Computed values

1. Al6NiIrTi4 (Imm2, No. 44): HISS calculated band-gap energy 0.00 eV
2. SrLi4As2 (R-3m, No. 166): DFT (PBEsol) hole effective mass (harmonic mean over directions) 0.339 m0
3. Zn2Ta (Fd-3m, No. 227): r²SCAN+rVV10 N(E) within ~0.2 eV of EF 0.371 states/eV per atom
4. ZnMg5 (Amm2, No. 38): DFT (PBEsol) atomic volume 20.7 Å³ per atom
5. Sn2BaO3 (C2/c, No. 15): mBEEF calculated minimum vertical band gap 1.914 eV
6. C10H8BrN3O2 (P2_1/m, No. 11), biaxially strained by +2% in the (001) plane: PET-OMAD-S+D3(BJ) (machine-learned potential) atomic volume 10.7 Å³ per atom [experiment: unstrained C10H8BrN3O2 (P21/m): volume = 11.20 Å³/atom (250 K, diffraction)]
7. PSF3 (Pmn2_1, No. 31), 8 GPa: HSE06+D3 calculated minimum vertical band gap 6.330 eV, hole effective mass (harmonic mean over directions) 1.313 m0
8. Cu2BiInSe4 (I-42m): DFT (PBEsol) calculated band-gap energy 0.64 eV
9. In2AlSe3 (P1, No. 1), uniaxial strain ∥ [010]: +1.2%: evGW0@r²SCAN calculated minimum vertical band gap 2.088 eV
10. C8H4N2S2 (P2_1/c, No. 14): optPBE-vdW hole effective mass (harmonic mean over directions) 3.146 m0
11. AuAg2Pd4 (Immm, No. 71): r²SCAN-L formation enthalpy -0.07 eV atom⁻¹
12. Mn3V4 (R-3m, No. 166): RPA@r²SCAN formation enthalpy -0.25 eV atom⁻¹
13. Y2TiIrSi2 (P-4m2): DFT (PBEsol) formation enthalpy -0.91 eV atom⁻¹
14. MnCo5Tl6 (Cmmm), +2% biaxial strain in the (001) plane: r2SCAN meta-GGA (remark: doubtful) atomic volume 18.0 Å³ per atom
15. Na2LiWO3F3 (R3): r2SCAN meta-GGA atomic volume 12.2 Å³ per atom
16. MgSiSe3 (C2/c): HSE06 hybrid DFT calculated minimum vertical band gap 2.481 eV